DFT results

NaNbO2 [P63/mmc] by WC -> volume 11 Å^3/atom; vs observed: volume = 11.01 Å³/atom (diffraction)